## Ca3GeN (Pm-3m)
r²SCAN results
incompressibility: 61 GPa

## rhombohedral Bi$_2$Te$_3$
HSE results
computed bandgap: 0.86 eV
lab value: band gap 0.13 eV (rhombohedral tetradymite, earlier experiments)

## La$_2$(CN$_2$)NCl (Cmmm)
r²SCAN results
κ$_L$ along a at 300 K (BTE, r2SCAN): 2.43 W/m-K
b-axis κ$_l$ at T = 300 K obtained by solving the BTE with the r²SCAN functional: 2.63 W/m-K
c-axis phonon thermal conductivity κ$_{ph}$ at T = 300 K (Boltzmann transport equation, r²SCAN meta-GGA): 5.97 W/m-K
phonon mean free path at 50% cumulative lattice thermal conductivity at 300 K (BTE, r2SCAN): 15.0 nm
average lattice thermal conductivity κ$_L$ at 300 K without isotope scattering (Boltzmann transport equation, r2SCAN): 3.70 W/m-K
r2SCAN BTE 4ph share of heat-carrying phonon scattering at T = 300 K: 15.5 %

## Ca$_2$CoIn$_8$ (P4/mmm)
r²SCAN results
V/N: 23.6 Å³ per atom

## Ti$_2$NbSn (Cmcm), wavelength: 633, thickness: 10
GGA-PBEsol results
mean absorption cross section per unit volume of a small sphere in water at wavelengths from 400 to 700 nm: 11.8 μm² per μm³
mean absorption cross section per unit volume of a small sphere in water at wavelengths from 700 to 1350 nm: 4.5 μm² per μm³
average interband ε$_2$ from 800 to 2500 nm: 41.6

## Zn$_2$SnS$_4$ (I$\bar{4}$), temperature: 300
Boltzmann equation in PET-MAD, on a structure that the potential relaxed and DFT didn't results
relative coherence contribution to the lattice thermal conductivity at 300 K (BTE, machine-learned potential): 0.68 %
MLIP-BTE ratio of four-phonon to total scattering for heat-conducting modes at T = 300 K: 7.7 %
MLIP-BTE mean free path Λ$_{50}$ at 50% thermal conductivity accumulation at 300 K: 131.5 nm
κ$_{lat}$ (a axis, 300 K, MLIP-BTE): 9.50 W/m-K
κ$_{lat}$ along the b axis at 300 K from the phonon Boltzmann equation with a machine-learned potential: 9.50 W/m-K
phonon thermal conductivity along the c axis at 300 K from the BTE with an ML potential: 9.85 W/m-K

## Ca2YSe3 (P-3m1)
r²SCAN+rVV10 results
magnetic moment: 0.00 μ_B/atom

## YCu2Ge2 (I4/mmm), (104) surface
r²SCAN results
surface formation energy: 1.17 J/m²

## MgBeSn2P4 (I-4)
AMSET without the carriers' screening of phonons (r²SCAN's bands fitted to HSE06's, with spin-orbit coupling) results
relative contribution of polar optical phonons to hole scattering in the pure crystal at 600 K: 89 %
AMSET p-type PF_best/PF_worst at 600 K and the optimal doping for the best axis: 1.0
maximum p-type power factor along the best axis at 600 K from AMSET: 37.6 μW/(cm K²)
AMSET electrical conductivity at 600 K for a hole concentration of 10¹⁹ cm⁻³: 59 S/cm
hole mobility at p = 10¹⁹ cm⁻³ and 600 K (AMSET): 37 cm2/V·s

## Ga$_3$SiCN$_3$ (P3m1)
r²SCAN results
V/N: 11.1 Å³ per atom

## Ca$_2$Pt$_2$Cu (Immm)
r²SCAN results
V/N: 20.3 Å³ per atom

## CdAlBiTe (R3m)
r²SCAN+rVV10 results
remark: with spin-orbit coupling
E$_{compound}$ − E$_{competing}$ phases: 31 meV/atom